Simulation summary

MoRh (P4/mmm) was studied in DFT-r2SCAN, where its V/N equals 14.5 A^3/atom.

CuAsS (P-3m1) ((10-10) in-plane biaxial strain of -2.4%) was studied in DFT-HSE06, where its V/N equals 19.1 A^3/atom. As measured, unstrained CuAsS (Pnma) has a volume of 19.37 Å³/atom (diffraction).

BaZnAg2Ga (I4mm) was studied in r²SCAN+D3(BJ), where its V/N equals 22.8 A^3/atom.

IrGe2 (Pnnm) was studied in r²SCAN-L, where its V/N equals 17.5 A^3/atom.